- tetragonal LaVO4 (space group I41/amd), Cu substituting for V, 1 in 6: mBEEF (remark: doubtful: the moment doesn't fit the electron count, so bands are partly filled on this k-mesh) theoretical max. energy gap near E_F 2.133 eV, theoretical E_LUMO − E_HOMO 0.000 eV [observed: undoped LaVO4 (monoclinic monazite, P21/c): band gap = 3.5 eV (powder)]
- orthorhombic Pb3SnSSe3 (space group No. 25), neutral point defect V(Pb) (site 1 of 3), 32-site supercell, all Δμ = 0 relative to the elemental phases: r²SCAN (remark: doubtful) formation energy 1.60 eV
- monoclinic Pb7STe6 (space group No. 12), neutral point defect S(i), 42-atom supercell: r2SCANh theoretical max. energy gap near E_F 1.236 eV, theoretical E_LUMO − E_HOMO 1.236 eV
- hexagonal Ti4SnPN2 (space group No. 187), point defect Nb(Ti) (site 2 of 2), substitution level 1/16: PBEsol substitutional energy 1.02 eV
- RhPt12In3 (space group P4/mmm), neutral Pt vacancy (site 3 of 5), 32-atom cell: PBEsol density of electronic states g(E) within roughly 0.4 eV on either side of the Fermi level 0.919 states/eV per atom
- La2Pt4NiGa3 (space group C222), Si substituting for Ga (5-fold site), 1 in 9: r2SCAN+SOC density of electronic states g(E) within roughly 0.4 eV on either side of the Fermi level 0.597 states/eV per atom
- monoclinic K2Sc2TeSeS2 (space group No. 8): r²SCAN bulk modulus 43 GPa
- AlB2-type VB2 (space group P6/mmm), Ga substituting for B, 1 in 16: r2SCAN+SOC density of electronic states g(E) within roughly 0.4 eV on either side of the Fermi level 0.388 states/eV per atom
- Nb2IrAl3 (space group P63/mmc), (10-10) surface, 4.5 Å film: CHGNet 0.3.0 (machine-learned potential) specific surface energy 1.12 J/m^2
- orthorhombic HfRhAs (space group No. 62), point defect Ga(As), substitution level 1/8: LDA density of electronic states g(E) within roughly 0.4 eV on either side of the Fermi level 0.431 states/eV per atom
- hexagonal Al3PAs2 (space group No. 186): PBEsol (remark: without LO-TO splitting) top zone-centre optical mode 447 cm⁻¹
- triclinic Sr2B2S5 (space group No. 1), point defect Sb(S) (site 5 of 5), substitution level 1/20: PBEsol total magnetic moment per cell 1 Bohr magnetons, maximum site-projected spin moment 0.167 Bohr magnetons
- orthorhombic Sc2BiSbO8 (space group No. 65), (0 1 0) surface, 10.4 Å thick: HISS (remark: doubtful: it includes the strain energy of another functional's geometry) specific surface energy 0.78 J/m^2
- tetragonal CoNi8 (space group No. 139), point defect Pd(Ni) (next to 1 Co and 11 Ni), substitution level 1/24: r²SCAN density of electronic states g(E) within roughly 0.4 eV on either side of the Fermi level 1.078 states/eV per atom, spin polarisation near the Fermi level -74.35 %, total magnetic moment per cell 23.57 Bohr magnetons, maximum site-projected spin moment 2.092 Bohr magnetons
- monoclinic La2Te5 (space group No. 11): HSE06+D3(BJ) density of electronic states g(E) within roughly 0.4 eV on either side of the Fermi level 0.180 states/eV per atom
- triclinic Mo2CoAl9 (space group No. 1): r²SCAN density of electronic states g(E) within roughly 0.4 eV on either side of the Fermi level 0.468 states/eV per atom
- Sc5GaN6 (space group C2/m), (010) surface, 4.7 Å film: HSE06 conduction band minimum below the vacuum level 2.96 eV
- tetragonal SrPtZn (space group No. 129), (1 0 0) surface, 4.3 Å thick: HSE06 density of electronic states g(E) within roughly 0.2 eV on either side of the Fermi level 0.250 states/eV per atom
- cubic CuZnBi (space group No. 216), neutral point defect V(Cu), 24-atom supercell: HSE12s density of electronic states g(E) within roughly 0.4 eV on either side of the Fermi level 0.281 states/eV per atom
- orthorhombic K2H2AlOF5 (space group No. 63), point defect Ge(Al), substitution level 1/4: SCAN+rVV10 theoretical max. energy gap near E_F 3.426 eV, theoretical E_LUMO − E_HOMO 0.993 eV
- cubic Cu3NiTe4 (space group No. 215): MACE-MPA-0 (machine-learned potential) cell volume per atom 25.5 Å^3/atom
- monoclinic Mg2Cd5S5Se2 (space group No. 8): PBEsol+D3(BJ) (remark: doubtful: it includes the strain energy of another functional's geometry) E_f -0.82 eV per atom
- cubic HfNH (space group No. 216): r²SCAN E_f -1.40 eV per atom
- tetragonal Nb3Se12I (space group No. 128): r²SCAN Voigt–Reuss–Hill shear modulus 6.19 GPa, Hill-averaged Young's modulus 16.70 GPa, elastic stiffness c11 22.86 GPa, elastic stiffness c12 11.46 GPa, elastic stiffness c13 5.24 GPa, elastic stiffness c33 100.5 GPa
- monoclinic Pb3S2Se (space group No. 11): MACE-MPA-0 (machine-learned potential) cell volume per atom 28.3 Å^3/atom
- monoclinic SnGe3Si3 (space group No. 8), point defect Mn(Si) (site 5 of 6), substitution level 1/18: SOGGA11 (remark: doubtful: the moment doesn't fit the electron count, so bands are partly filled on this k-mesh) total magnetic moment per cell 3.444 Bohr magnetons, maximum site-projected spin moment 3.471 Bohr magnetons
- monoclinic YIn2SnSe4 (space group No. 10), point defect Sb(Sn), substitution level 1/4: r²SCAN substitutional energy 0.38 eV
- cubic NaSrAs (space group No. 216), (1 1 0) surface, 7.6 Å thick: SOGGA conduction band minimum below the vacuum level 2.88 eV
- 2H-YCuO2 (space group P63/mmc), Cd substituting for Y, 1 in 8: r²SCAN cell parameter a 3.513 Å, c-axis lattice parameter 11.43 Å, ⟨d_NN⟩ (dopant site, 6-fold coordination) 2.348 Å, atomic volume change ΔΩ/Ω_0 -0.263 %
- Hf8Ni4As3P (space group Cm): r2SCAN+rVV10 (remark: doubtful: it includes the strain energy of another functional's geometry) Hf2NiP–Hf2NiAs mixing energy (P21/m endmembers as reference) 2.067 meV per atom
- cubic WMn2Si (space group No. 225): PBEsol lowest optical phonon frequency at Γ (imaginary shown as negative) 195.5 cm⁻¹
- trigonal Nb4V2Mo3 (space group No. 164), (11-20) surface, 6.7 Å thick: PBEsol specific surface energy 2.77 J/m^2